First-principles data

[DFT-r2SCAN] ZrPd8 (I4/mmm), at 4 GPa: mean atomic volume = 15.2 A^3/atom
[DFT-PBEsol] tetragonal Ba2Ni2Pd2Sb3 (I-4m2, no. 119): mean atomic volume = 23.6 A^3/atom
[DFT-r2SCAN] Co4IrNiAl6 (P4mm) (remark: doubtful): mass density = 7.586 g/cm3, average nearest-neighbor distance = 2.472 Å, a = 2.883 Å, lattice constant c = 17.08 Å, first-shell ⟨d⟩ at the Co site = 2.574 Å
[rev-vdW-DF2] CO2 (Pnma), at 2 GPa: mean atomic volume = 12.6 A^3/atom [experiment: CO2 (Pa-3) at ambient pressure: volume 14.82 Å³/atom (150 K, diffraction)]
[DFT-PBEsol] trigonal Fe2Mn3Pt (P-3m1, no. 164): mean atomic volume = 12.1 A^3/atom
[DFT-r2SCAN] orthorhombic Hf2PdN (Cmcm, no. 63): a = 3.177 Å, cell length b = 16.70 Å, lattice constant c = 4.503 Å, mass density = 13.27 g/cm3, average nearest-neighbor distance = 2.356 Å
[rev-vdW-DF2] monoclinic C2F6Se (P21/m, no. 11), at 3 gigapascals: mean atomic volume = 12.4 A^3/atom
[rVV10] orthorhombic carbon ditelluride (Pbcn, no. 60): calculated minimum direct band gap = 0.677 eV
[DFT-r2SCAN] BaSr2Cu4 (Immm): mean atomic volume = 26.7 A^3/atom
[DFT-PBEsol] hexagonal PdNi5 (P-62m, no. 189): transverse acoustic velocity vT in polycrystalline form = 2.749 km s⁻¹, θD from elastic constants = 411.2 K
[MS2] AlAuB4 (P6/mmm), at 12 GPa: mean atomic volume = 8.9 A^3/atom
[optB86b-vdW] HfVSeTe3 (Pm), on the lattice of HfNbSeTe3: calculated electronic band gap = 0.00 eV
[DFT (LDA)] cubic CuAlF4 (P-43m, no. 215), at 4 gigapascals: electron effective mass m* = 0.51 m_e
[DFT-HSE06] cubic NaAu3MnTe4 (P-43m, no. 215) (remark: doubtful: it includes the strain energy of another functional's geometry): formation enthalpy = -0.27 eV atom⁻¹
[PET-OMat-S (machine-learned potential)] orthorhombic Ti2W5 (Fmmm, no. 69): lowest q = 0 optical phonon frequency ν_opt (minus sign if imaginary) = 46.10 cm-1
[mBEEF] orthorhombic TiPdSi (Pnma, no. 62): calculated electronic band gap = 0.00 eV